Calculations on a SiGe(0001) slab (No. 166) (6.4 Å film with H-terminated surfaces) with WC yield an IP of 4.7 eV. With PBE, we obtain for a 2D slab of boron nitride an IP of 5.8 eV. In the lab, MgO (Fm-3m) shows an ionisation energy of 6.7 eV (MIES). Calculations on a B1 magnesium monoxide(110) slab (6.0 Å slab) with LDA yield an IP of 5.0 eV. Calculations on a 2D slab of BiSb<sub>5</sub>Se<sub>2</sub>Te<sub>7</sub> (No. 8) (1L) with HSE06@PBE (remark: doubtful) yield an IP of 5.3 eV. Calculations on a sheet of InAlSe2 with PBE (remark: doubtful) yield an IP of 6.1 eV. Calculations on a GeSiCSn(11-20) slab (No. 160) (7.5 Å slab) with r2SCAN yield an IP of 4.7 eV. Calculations on a film, in (11-20) orientation, of CaKCO<sub>3</sub>F (ca. 8 Å thick, outermost oxygen exchanged for sulfur) with HSE06 yield an IP of 6.3 eV. With HSE06, we obtain for a marcasite-type osmium diphosphide(010) slab (17.7 Å slab) an IP of 6.0 eV. With LDA, we obtain for a chalcopyrite silver gallium disulfide(110) slab (5.9 Å slab) an IP of 6.2 eV. With PBE, we obtain for the Ta<sub>Nb</sub> defect in a sheet of ReNbS<sub>4</sub> (x_Ta = 16.7%) an IP of 5.7 eV. Calculations on a rutile germanium(IV) oxide(100) slab (No. 136) (11.1 Å slab) with LDA yield an IP of 8.6 eV. Calculations on the (11-20) surface of Zn2SSe (R3m) (7.8 Å film) with HSE06@PBE yield an IP of 6.6 eV. Calculations on a ZnCdTe<sub>2</sub>(110) slab (No. 122) (11.1 Å slab) with r2SCAN yield an IP of 5.4 eV. Calculations on a wurtzite aluminum monophosphide(10-10) slab (6.7 Å slab) with MS2 yield an IP of 6.0 eV. Calculations on an orthorhombic magnesium silicon nitride(100) slab (No. 33) (13.2 Å slab) with HSE06@PBE yield an IP of 5.7 eV. Calculations on a sheet of Bi3SbTe6 (Pm) (2 layers) with LDA (remark: doubtful) yield an IP of 4.4 eV. With PBE, we obtain for the (110) surface of zinc-blende CuCl (F-43m) (5.6 Å film) an IP of 5.3 eV. Calculations on a zinc blende cadmium monoxide(110) slab (14.6 Å slab) with r2SCAN+D4 yield an IP of 5.9 eV. With r2SCAN, we obtain for the (100) surface of Sn2ZnO3 (C2/m) (4.4 Å film) an IP of 4.8 eV. Calculations on an Al<sub>6</sub>P<sub>3</sub>Sb<sub>2</sub>As(100) slab (No. 5) (18.4 Å slab) with PBE yield an IP of 5.2 eV. Calculations on a 2D slab of GaAgBr<sub>4</sub> (No. 12) (layer count 2) with PBE+D3 yield an IP of 6.0 eV. Calculations on a 2D slab of MoWS<sub>2</sub>Se<sub>2</sub> (No. 8) (1L) with HSE06@PBE yield an IP of 5.6 eV. Calculations on a 2D slab of SnSSe (No. 11) (layer count 2) with HSE06@PBE yield an IP of 6.5 eV. Calculations on a sheet of SnS2 with PBEsol yield an IP of 6.7 eV. With HSE06@PBE, we obtain for the (100) surface of ZrO2 (Pca21) (10.6 Å film) an IP of 8.3 eV. Calculations on an In<sub>3</sub>PAsSb(010) slab (No. 8) (6.6 Å slab) with r2SCAN yield an IP of 5.1 eV. Measurements on TiO2 (P42/mnm) find an ionisation energy of 7.36 eV (single crystal, (001) face, photoelectron spectroscopy). With PBE, we obtain for a baddeleyite-type titanium(IV) oxide(001) slab (5.0 Å slab) an IP of 7.4 eV. With PBE, we obtain for a MgCdSSe(11-20) slab (No. 156) (4.2 Å slab) an IP of 6.4 eV. Experimentally, Bi2Te3 (R-3m) has an ionisation energy of 5.3 eV (photoemission threshold). With PBE+D3(BJ), we obtain for a 2D slab of dibismuth tritelluride (No. 166) (layer count 2) an IP of 5.0 eV. Calculations on a 2D slab of In<sub>2</sub>SeS (No. 8) (layer count 2) with LDA (remark: doubtful) yield an IP of 5.9 eV. Calculations on a sheet of ZrSeS2 (Pm) (1 layer) with HSE06@PBE (remark: doubtful) yield an IP of 6.2 eV. Calculations on a TiSiC<sub>2</sub>(11-20) slab (No. 156) (6.5 Å slab) with HSE03 yield an IP of 4.5 eV.